First-principles data

Formula & Symmetry & System & experiment & Method & Result \\
\hline
S & P3121 & +2.4% biaxial strain in the (11-20) plane & unstrained S (S8 molecular solid, Fddd): density = 2.07 g/cm³ (298 K) & PBE+D3(BJ) & lattice constant a 4.376 Å; lattice parameter c 4.517 Å; density ρ 2.189 g/cm³; nearest-neighbor distance averaged over all atoms 2.088 Å; minimum first-shell coordination distance d$_{min}$ of S 2.088 Å; first-shell S bond distance (max.) 2.089 Å \\
Pb$_{2}$P$_{2}$S$_{7}$ & C2 & - & - & DFT (PBEsol) & lattice constant a 11.77 Å; cell parameter along the b axis 6.126 Å; lattice parameter c 7.601 Å; density ρ 4.433 g/cm³; nearest-neighbor distance averaged over all atoms 2.186 Å; lattice parameter β (conventional cell) 106.7 deg \\
Mo$_{2}$S$_{2}$SeTe & P3m1 & +2% uniaxial strain along [11-20] & - & PBE+D3(BJ) & lattice constant a 3.264 Å; lattice parameter c 12.57 Å; density ρ 6.543 g/cm³; nearest-neighbor distance averaged over all atoms 2.494 Å; minimum first-shell coordination distance d$_{min}$ of S 2.420 Å; first-shell S bond distance (max.) 2.439 Å \\
BaMnPAs & I4/mmm & -0.8% biaxial strain in the (110) plane & - & DFT (PBEsol) & lattice constant a 3.909 Å; lattice parameter c 22.90 Å; density ρ 5.660 g/cm³; nearest-neighbor distance averaged over all atoms 2.674 Å; minimum first-shell coordination distance d$_{min}$ of Ba 3.291 Å; first-shell Ba bond distance (max.) 3.909 Å \\
BaSrRuO$_{4}$ & I4mm & -3% biaxial strain in the (001) plane & - & DFT (PBEsol) & lattice constant a 3.769 Å; lattice parameter c 13.34 Å; density ρ 6.839 g/cm³; nearest-neighbor distance averaged over all atoms 2.151 Å; minimum first-shell coordination distance d$_{min}$ of Sr 2.614 Å; first-shell Sr bond distance (max.) 2.669 Å \\
TiNbGe$_{2}$Si$_{2}$ & C2 & +1% uniaxial strain along [100] & - & DFT (PBEsol) & lattice constant a 4.927 Å; cell parameter along the b axis 8.407 Å; lattice parameter c 4.978 Å; density ρ 6.330 g/cm³; nearest-neighbor distance averaged over all atoms 2.577 Å; minimum first-shell coordination distance d$_{min}$ of Ge 2.563 Å \\
TaCoP & Pnma & - & - & DFT (PBE) & lattice constant a 6.110 Å; cell parameter along the b axis 3.596 Å; lattice parameter c 6.954 Å \\
TiSn$_{2}$S$_{3}$Se$_{3}$ & P3m1 & +1.6% biaxial strain in the (0001) plane & - & PBE+D3(BJ) & lattice constant a 3.716 Å; lattice parameter c 17.30 Å; density ρ 4.963 g/cm³; nearest-neighbor distance averaged over all atoms 2.592 Å; minimum first-shell coordination distance d$_{min}$ of S 2.458 Å; first-shell S bond distance (max.) 2.602 Å \\
CuSiP$_{2}$ & I-42d & -1.2% biaxial strain in the (001) plane & - & DFT (PBE) & lattice constant a 5.254 Å; lattice parameter c 10.48 Å; density ρ 3.527 g/cm³; nearest-neighbor distance averaged over all atoms 2.272 Å; minimum first-shell coordination distance d$_{min}$ of Si 2.275 Å; first-shell Si bond distance (max.) 2.275 Å \\
W$_{3}$MoTe$_{8}$ & P-6m2 & - & - & rev-vdW-DF2 & lattice constant a 3.535 Å; lattice parameter c 28.20 Å; density ρ 9.075 g/cm³; nearest-neighbor distance averaged over all atoms 2.735 Å; minimum first-shell coordination distance d$_{min}$ of Te 2.731 Å; first-shell Te bond distance (max.) 2.737 Å \\
Hf3Zr4N7 & C2/m & +3% biaxial strain in the (100) plane & - & DFT (PBE) & lattice constant a 10.49 Å; cell parameter along the b axis 3.327 Å; lattice parameter c 9.985 Å; density ρ 9.564 g/cm³; nearest-neighbor distance averaged over all atoms 2.289 Å; minimum first-shell coordination distance d$_{min}$ of N 2.266 Å \\
ScBN$_{2}$ & Cm & - & - & DFT (PBE) & lattice constant a 14.90 Å; cell parameter along the b axis 2.877 Å; lattice parameter c 5.775 Å; density ρ 3.553 g/cm³; nearest-neighbor distance averaged over all atoms 1.714 Å; lattice parameter β (conventional cell) 108.4 deg \\
SmFe4Co5Ge4 & I4/mcm & - & - & DFT (PBE) & lattice constant a 7.901 Å; lattice parameter c 11.83 Å \\
NiSb$_{2}$ & Pnnm & - & a = 5.17, b = 6.31, c = 3.83 Å (on the paper's own axes), density = 8 g/cm³ (nisbite, calculated from X-ray cell) & DFT (PBE) & lattice constant a 5.221 Å; cell parameter along the b axis 6.369 Å; lattice parameter c 3.896 Å; density ρ 7.748 g/cm³; nearest-neighbor distance averaged over all atoms 2.557 Å; minimum first-shell coordination distance d$_{min}$ of Ni 2.557 Å \\
Mg$_{3}$S$_{2}$Se & P3m1 & at 4 GPa & - & DFT (PBE) & lattice constant a 4.004 Å; lattice parameter c 9.826 Å; density ρ 2.629 g/cm³; nearest-neighbor distance averaged over all atoms 2.432 Å; mean distance d$_{avg}$ of the 4 nearest atoms from the Mg site 2.454 Å \\
ScGe2SbTe5 & P3m1 & -1% uniaxial strain along [11-20] & - & rev-vdW-DF2 & lattice constant a 4.212 Å; lattice parameter c 17.11 Å; density ρ 6.038 g/cm³; nearest-neighbor distance averaged over all atoms 2.922 Å; minimum first-shell coordination distance d$_{min}$ of Sc 2.882 Å; first-shell Sc bond distance (max.) 3.023 Å \\
Ru$_{2}$PtNi & P3m1 & - & - & DFT (PBE) & lattice constant a 2.723 Å; lattice parameter c 8.514 Å; density ρ 13.84 g/cm³; nearest-neighbor distance averaged over all atoms 2.589 Å \\
K$_{3}$CoGe$_{4}$ & Pmmn & - & - & DFT (PBE) & lattice constant a 6.837 Å; cell parameter along the b axis 12.65 Å; lattice parameter c 5.517 Å \\
WMoSi$_{2}$C$_{4}$ & P3m1 & P3m1 order with 20% unlike pairs & - & DFT (PBEsol) & lattice constant a 3.092 Å; lattice parameter c 11.02 Å; density ρ 6.993 g/cm³; nearest-neighbor distance averaged over all atoms 1.918 Å \\
NiTiCl$_{6}$ & R3 & +1.5% biaxial strain in the (0001) plane & - & rev-vdW-DF2 & lattice constant a 6.070 Å; lattice parameter c 17.00 Å; density ρ 2.932 g/cm³; nearest-neighbor distance averaged over all atoms 2.359 Å; minimum first-shell coordination distance d$_{min}$ of Ti 2.355 Å; first-shell Ti bond distance (max.) 2.357 Å \\
Al3P2As & P-3m1 & +3% biaxial strain in the (0001) plane & - & r2SCAN meta-GGA & lattice constant a 3.706 Å; lattice parameter c 8.766 Å; density ρ 3.469 g/cm³; nearest-neighbor distance averaged over all atoms 2.571 Å; minimum first-shell coordination distance d$_{min}$ of Al 2.550 Å; first-shell Al bond distance (max.) 2.649 Å \\
Hf$_{2}$SnSe$_{6}$ & P-3m1 & - & - & PBE+D3(BJ) & lattice constant a 3.753 Å; lattice parameter c 18.27 Å; density ρ 7.075 g/cm³; nearest-neighbor distance averaged over all atoms 2.685 Å \\
K2AuSbCl6 & Fm-3m & - & - & r2SCAN meta-GGA & lattice constant a 10.57 Å; density ρ 3.429 g/cm³; nearest-neighbor distance averaged over all atoms 2.857 Å \\
RuCo$_{3}$Si$_{8}$ & R-3m & +1.2% uniaxial strain along [1-100] & - & DFT (PBE) & lattice constant a 3.816 Å; lattice parameter c 38.71 Å; density ρ 5.177 g/cm³; nearest-neighbor distance averaged over all atoms 2.313 Å; minimum first-shell coordination distance d$_{min}$ of Co 2.262 Å; first-shell Co bond distance (max.) 2.347 Å \\
Co$_{4}$Al$_{3}$Si & R3 & +0.8% biaxial strain in the (0001) plane & - & DFT (PBE) & lattice constant a 6.557 Å; lattice parameter c 7.743 Å; density ρ 5.958 g/cm³; nearest-neighbor distance averaged over all atoms 2.348 Å; minimum first-shell coordination distance d$_{min}$ of Al 2.397 Å; first-shell Al bond distance (max.) 2.868 Å \\
CaZrPd$_{2}$Pb & Cmmm & at 2 GPa & - & DFT (PBEsol) & lattice constant a 10.52 Å; cell parameter along the b axis 10.97 Å; lattice parameter c 3.491 Å; density ρ 9.086 g/cm³; nearest-neighbor distance averaged over all atoms 2.781 Å \\
HfZrSi$_{2}$O$_{8}$ & I-4 & +2% uniaxial strain along [001] & - & DFT (PBEsol) & lattice constant a 4.706 Å; lattice parameter c 10.64 Å; density ρ 6.396 g/cm³; nearest-neighbor distance averaged over all atoms 1.736 Å; minimum first-shell coordination distance d$_{min}$ of Si 1.659 Å; first-shell Si bond distance (max.) 1.659 Å \\
CeO & Fm-3m & - & a = 5.089 Å (rock salt, phase prepared at high pressure), density = 7.9 g/cm³ & DFT (PBEsol) & lattice constant a 4.914 Å; density ρ 8.737 g/cm³; nearest-neighbor distance averaged over all atoms 2.457 Å \\
grattarolaite (Fe$_{3}$PO$_{7}$) & - & - & a = 8.006, c = 6.863 Å (rhombohedral, hexagonal setting, 300 K, powder X-ray diffraction), density = 4.06 g/cm³ (single crystal, 298 K, X-ray diffraction) & DFT (PBE) & lattice constant a 8.157 Å; lattice parameter c 6.980 Å; density ρ 3.845 g/cm³; nearest-neighbor distance averaged over all atoms 1.755 Å \\
Ge2SSe & - & sheet & - & DFT (PBEsol) & lattice constant a 3.846 Å; cell parameter along the b axis 4.048 Å; nearest-neighbor distance averaged over all atoms 2.445 Å; height difference Δz between the highest and lowest atoms 2.493 Å \\
MgZnO$_{2}$ & P-4m2 & +2.4% biaxial strain in the (001) plane & - & DFT (PBE) & lattice constant a 3.361 Å; lattice parameter c 4.375 Å; density ρ 4.089 g/cm³; nearest-neighbor distance averaged over all atoms 2.000 Å; minimum first-shell coordination distance d$_{min}$ of Zn 2.014 Å; first-shell Zn bond distance (max.) 2.014 Å \\
WN & P6$_{3}$/mmc & -3% biaxial strain in the (0001) plane & unstrained WN (phase not stated): density = 15940 kg/m³ & DFT (PBEsol) & lattice constant a 2.750 Å; lattice parameter c 11.72 Å; density ρ 17.12 g/cm³; nearest-neighbor distance averaged over all atoms 2.143 Å; minimum first-shell coordination distance d$_{min}$ of W 2.125 Å; first-shell W bond distance (max.) 2.196 Å \\